Calculations on orthorhombic PbGeO4 in Cmmm with DFT (LDA) (remark: doubtful: it includes the strain energy of another functional's geometry) yield a formation energy of -1.5 eV/atom.
Calculations on monoclinic HfZrSi2 in P2_1/m with DFT (LDA) yield a calculated band gap of 0.0 eV.
Calculations on hexagonal ZnSe in P6_222 with PET-MAD-S 1.6+D3(BJ) (machine-learned potential) yield a volume of 20 Å³/atom. In the lab, ZnSe (F-43m) shows a volume of 22.55 Å³/atom (diffraction).
With DFT-PBEsol, we obtain for cubic AlIn3As4 in P-43m (fixed AlGa3As4 cell) a lowest optical phonon at the zone centre (negative if imaginary) of -31.25 cm⁻¹.
With DFT (r2SCAN), we obtain for tetragonal YAlGa2N4 in I-4 (under uniaxial strain of +1.6% in the [001] direction) a volume of 13 Å³/atom.
With DFT-PBE, we obtain for AlNbC2 in P63mc a formation energy of 0.0 eV/atom.
With DFT-PBE, we obtain for B2 WMo (-0.75% biaxial strain parallel to (001)) (remark: without LO-TO splitting) a highest zone-center phonon frequency of 187 cm-1.
With DFT-PBE, we obtain for monoclinic SnSi4C in Cm (-0.75% biaxial strain parallel to (010)) a longest distance from Si to its first shell of neighbours of 2.585 Å and a strain normal to the (010) plane of 0.454 %.